Calculated properties

| formula | symmetry | case | theory | remark | result | experimental value |
|---|---|---|---|---|---|---|
| YPSe4 | P-1 | sheet, 2 layers | r²SCAN+D3(BJ) | - | mean nearest-neighbour (NN) spacing 2.305 Å; thickness excluding van der Waals radii 12.62 Å; average spacing between adjacent layers 7.120 Å | - |
| intermetallic Pd2NiAu | R-3m | (11-20) slab, d_slab = 4.1 Å | HSE12s | doubtful: the run may have ended in a false, metastable or unconverged electronic or spin state | magnetization M 0.40 Bohr magnetons per atom | - |
| ZrTi6N7 (zirconium titanium nitride) | I4/mmm | chlorine on the nitrogen site (ClN) (site 1 of 4), x_Cl = 14.3% | DFT-LDA | - | electronic DOS in a window of about ±0.4 eV centered on the Fermi energy 0.456 states/eV per atom | - |
| MoSSe | Pmma | neutral sulfur antisite on the selenium site (SSe), simulation box of 24 atoms | HSE06+D3(BJ) | - | computed widest gap in the density of states around EF 1.311 eV; computed highest occupied to lowest unoccupied eigenvalue gap 1.311 eV | MoSSe (P3m1): band gap = 1.96 eV (film, 1 layer, 13 K, scanning tunnelling spectroscopy) |
| InGa5AlAs7 | R3m | neutral F interstitial, 42-atom cell, from the pure elements | GGA-PBEsol | - | formation enthalpy -2.73 eV | - |
| NiHfAs2 (nickel hafnium arsenide) | - | slab model of the (001) surface, ~13 Å thick, indexed on the ordered crystal's axes | GGA-PBEsol | - | lattice parameter a 3.619 Å; unit-cell edge length b 5.509 Å; mean nearest-neighbour (NN) spacing 2.438 Å; thickness excluding van der Waals radii 11.88 Å | - |
| AgCd2AlS4 (silver cadmium aluminum sulfide) | I-42m | - | DFT-LDA | - | mean atomic volume 21.9 Å³ per atom | - |
| Bi3Te4 (bismuth telluride) | Cmmm | - | HSE06 hybrid DFT | - | electronic DOS in a window of about ±0.4 eV centered on the Fermi energy 0.344 states/eV per atom | - |